Computed values

formula  space group  case  experimental value  theory  calculated minimum vertical band gap [eV]
Tl4CdP4S  R3m, rhombohedral  under an applied pressure of 1.5 GPa  -  HISS  0.335
CuLa2PS5  Ima2, orthorhombic  -  -  GW (G₀W₀@PBE)  2.723
8H-SiC  -  +0.5% isotropic strain within the (0001) plane  unstrained SiC (3C, F-43m): smallest direct gap 6.0 eV (298 K)  DFT-PBEsol  2.748
Cd3MgS2Se2  R3m, rhombohedral  lattice parameters set to MgPb3S2Se2 values  -  DFT-PBEsol  0.395
Lu2RbCsO4  P-6m2, hexagonal  -  -  DFT-HSE06  4.621
CaY2SnO6  R3  -  -  B3PW91  5.799
TlCaSeCl  R3m, rhombohedral  lattice parameters set to CaTlSeBr values  -  AK13  4.490
Zn2Rb2PAs  P-6m2, hexagonal  -  -  M06-SX  1.016
WO3  P-421m  +0.75% biaxial strain in the (001) plane  unstrained WO3 (P21/c): smallest direct gap 3.5 eV (direct optical gap, photoelectrochemical)  DFT-HSE06  2.766
AsB3O6  C2  -  -  DFT-HSE06  6.484
Ga2In2P3As  R3m, rhombohedral  -  -  TM  0.494
Be2Si2P3Sb  C2  on the lattice of Be2Si2P3As  -  DFT-r2SCAN  0.960
tetradymite-type Bi2Te2Se  R-3m  -3% uniaxial strain along [1-100]  Bi2Te2Se (R-3m): band gap 0.3 eV (n-type)  GW (G₀W₀@r2SCAN)  0.728
RbAuH2I4  I222  on the lattice of RbAgH2I4  -  DFT-HSE06  3.271
SiO2  Cc, monoclinic  +0.8% isotropic strain within the (010) plane  unstrained SiO2 (P42/mnm): optical gap 8.75 eV (single crystal, 290 K, optical absorption threshold)  HISS  8.466
Cd5Se3Te2  Imm2, orthorhombic  +0.8% isotropic strain within the (010) plane  CdSe0.6Te0.4 (hexagonal, P63mc): band gap 1.55 eV (film, optical absorption)  DD-r2SCANH+SOC  1.423